* TiRuO4 (#65), +2.4% shear, axes [001] and [010]: PBEsol density of electronic states g(E) within roughly 0.2 eV on either side of the Fermi level 0.688 states/eV per atom, strain energy 1.932 meV per atom, shear component of the stress tensor 2.463 GPa
* CoNiB2 (#31): PBE (remark: doubtful: it includes the strain energy of another functional's geometry) formation energy per atom -0.3 eV/atom
* BaYMn2O5 (#123): LDA (VWN) (remark: not the ground state) density of electronic states g(E) within roughly 0.2 eV on either side of the Fermi level 0.367 states/eV per atom, spin polarization near the Fermi level -9.90 %, maximum atom-resolved spin moment 3.160 Bohr magnetons [lab value: BaYMn2O5 (P4/nmm): ordered moment = 2.91 μB (for Mn, powder neutron diffraction)]
* FeCoNi2B2 (#42): PBE net spin moment 0.5 Bohr magnetons per atom
* IrRhCu6 (#187), +0.8% (0001) biaxial strain: PBEsol strain perpendicular to the (0001) plane -0.612 %
* In5PAs3Sb (R3m): PBEsol wavenumber of the lowest-lying optical phonon at the Brillouin zone centre (negative if imaginary) 27.11 cm^-1
* SnGe5N8 (#166), uniaxial strain ∥ [1-100]: +2%: PBE unit cell dimension a 6.049 Å, unit cell dimension c 14.72 Å, crystallographic density D_x 6.425 g/cm3, average nearest-neighbor distance ⟨d_NN⟩ 1.970 Å, minimum first-shell distance around Ge 1.918 Å, d_max from Ge to its first coordination shell 2.087 Å
* TaC (P3m1): PBE crystallographic density D_x 11.38 g/cm3, average nearest-neighbor distance ⟨d_NN⟩ 2.084 Å, unit cell dimension a 3.460 Å, unit cell dimension c 13.58 Å, mean Ta-site bond distance (CN = 4) 2.093 Å [lab value: TaC (rock-salt (B1), Fm-3m): density = 14.53 g/cm³ (X-ray diffraction)]